With r²SCAN+rVV10, we obtain for a rhombohedral ordered AcSb0.5As0.5(10-14) slab (space group R-3m) a work function of 3.7 eV.
Calculations on orthorhombic Ga4 O7 Sn1 (space group Pmn2_1) with r2SCAN yield a bulk modulus of 43 GPa.
With r²SCAN+rVV10, we obtain for NdGaCl4 (space group I41/amd) a formation energy of -2.0 eV per atom.
Calculations on hexagonal Ga1 Mg2 Rh1 (space group P6_3/mmc) with r²SCAN+rVV10 yield a volume of 17 Å³ per atom.
Calculations on hexagonal C1 Si1 (space group P-6m2) with HSE06 yield a calculated band gap of 1.6 eV. In experiments on C1 Si1 (hexagonal, P63mc), the band gap is 3.0 eV (300 K).
Calculations on monoclinic Cu27 Se16 (space group P2) with r2SCAN yield a formation energy of -0.1 eV per atom.
With r²SCAN+rVV10, we obtain for trigonal Gd1 In13 Se21 (space group P3) a volume of 28 Å³ per atom.
With r²SCAN+rVV10, we obtain for monoclinic Ba1 Pb1 S2 (space group P2_1/c) a volume of 30 Å³ per atom.
Calculations on orthorhombic O4 Rb1 Tc1 (space group Pbcn) with r²SCAN+rVV10 yield a volume of 19 Å³ per atom. Measurements on O4 Rb1 Tc1 (I41/a) find a volume of 18.70 Å³/atom (diffraction).
Calculations on a rhombohedral Al13 Fe3(12-32) slab (space group R3c) (no spin) with r2SCAN yield a surface energy of 1.5 J/m².
With r2SCAN, we obtain for Cu4Al3Te7 (space group C2) a shear modulus of 22 GPa and a Young's modulus of 58 GPa.
Calculations on tetragonal Al1 As4 Cu1 Si2 (space group I-4) with r2SCAN yield a magnetic moment of 0.0 μB per atom.